compound	symmetry	system	measured	method	remark	result
orthorhombic TiPdGe	#62	-	-	LDA	-	average DOS within approximately ±0.4 eV of the Fermi level 0.495 states/eV per atom
ScAuAl	P-62c	+1.6% biaxial strain in the (10-10) plane, other dimensions held	-	PBEsol	-	average DOS within approximately ±0.4 eV of the Fermi level 0.485 states/eV per atom; average in-plane stress (tensile positive) 3.820 GPa
orthorhombic NiAg	#51	(010)-layered antiferromagnetic order	-	r²SCAN	-	average DOS within approximately ±0.4 eV of the Fermi level 1.274 states/eV per atom; highest spin magnetic moment among all atomic sites 0.434 μ_B
monoclinic TiWNi₂Si₂	#11	at 5 GPa	-	PBEsol	-	average DOS within approximately ±0.4 eV of the Fermi level 0.610 states/eV per atom
InCuO	P21/m	at 4.5 GPa	-	PBEsol	-	average DOS within approximately ±0.4 eV of the Fermi level 0.186 states/eV per atom
Ba2SrY3Ag3Al3	Imm2	-	-	r²SCAN+SOC	-	average DOS within approximately ±0.4 eV of the Fermi level 0.664 states/eV per atom
trigonal ZrV₂Se₄Te₂	#156	magnetic ordering: ferromagnetic	-	LDA	-	average DOS within approximately ±0.4 eV of the Fermi level 0.743 states/eV per atom; spin polarization near the Fermi level 38.62 %; highest spin magnetic moment among all atomic sites 1.144 μ_B
orthorhombic Fe₃CoNi₈	#65	+1.5% biaxial strain parallel to (001), zero out-of-plane strain	-	PBEsol	-	average DOS within approximately ±0.4 eV of the Fermi level 0.855 states/eV per atom; spin polarization near the Fermi level -59.23 %; highest spin magnetic moment among all atomic sites 2.834 μ_B; strain energy per atom 6.584 meV/atom; average in-plane stress (tensile positive) 6.798 GPa
orthorhombic Hf₆Co₄Cu₅Au	#38	-1.6% strain applied along the [001] axis	-	AM05	-	average DOS within approximately ±0.4 eV of the Fermi level 0.728 states/eV per atom
orthorhombic La₂BiTe	#67	-	-	HSEsol	-	average DOS within approximately ±0.4 eV of the Fermi level 0.408 states/eV per atom
orthorhombic AlBiS	#62	-	-	mBEEF	-	average DOS within approximately ±0.4 eV of the Fermi level 0.207 states/eV per atom
orthorhombic ZrNiGe	#62	-	-	r²SCAN	-	average DOS within approximately ±0.4 eV of the Fermi level 0.431 states/eV per atom
tetragonal Ti₈Fe₆IrPt	#139	-	-	HSE06	-	average DOS within approximately ±0.4 eV of the Fermi level 0.383 states/eV per atom
NiPt	Pmma	at 9 GPa	Ni0.5Pt0.5 (alloy, Fm-3m) at ambient pressure: ordered moment 0.28 μB (for Ni, magnetic diffuse neutron scattering)	TM	-	average DOS within approximately ±0.4 eV of the Fermi level 1.280 states/eV per atom; spin polarization near the Fermi level -42.66 %; highest spin magnetic moment among all atomic sites 0.745 μ_B
Cu5Co6Ga	Cmmm	-	-	PBEsol	-	average DOS within approximately ±0.4 eV of the Fermi level 1.128 states/eV per atom; spin polarization near the Fermi level -70.96 %; Hill shear modulus 66.14 GPa; E_Hill 178.0 GPa; highest spin magnetic moment among all atomic sites 1.569 μ_B; ν_VRH 0.346
cubic Ti₄Pt₇Ge₆	#229	at 2.5 GPa	-	r²SCAN	-	average DOS within approximately ±0.4 eV of the Fermi level 0.564 states/eV per atom; spin polarization near the Fermi level 47.06 %; highest spin magnetic moment among all atomic sites 1.067 μ_B
Ta5Ga6	Cmmm	at 5 GPa	-	r²SCAN	-	average DOS within approximately ±0.4 eV of the Fermi level 0.399 states/eV per atom
Hf4NbS8Te2	P3m1	+1% uniaxial strain along [11-20]	-	LDA	-	average DOS within approximately ±0.4 eV of the Fermi level 0.300 states/eV per atom
Ta3WSi2C6	P3m1	-	-	BEEF-vdW	-	average DOS within approximately ±0.4 eV of the Fermi level 0.391 states/eV per atom
monoclinic Ag₃BiSe₄	#7	-	-	LDA	-	average DOS within approximately ±0.4 eV of the Fermi level 0.604 states/eV per atom
Ta9Nb2	C2/m	-	-	r²SCAN	-	average DOS within approximately ±0.4 eV of the Fermi level 1.286 states/eV per atom
orthorhombic Y₈C₂BiAs₃	#38	-	-	r²SCAN+SOC	-	average DOS within approximately ±0.4 eV of the Fermi level 0.665 states/eV per atom
orthorhombic NiCo₃Si₈	#65	biaxially strained by -1.6% in the (001) plane	-	TPSS	-	average DOS within approximately ±0.4 eV of the Fermi level 0.269 states/eV per atom
tetragonal Mn₅Ga₂Ge	#119	-	-	PBEsol	not the ground state	average DOS within approximately ±0.4 eV of the Fermi level 1.035 states/eV per atom; highest spin magnetic moment among all atomic sites 2.495 μ_B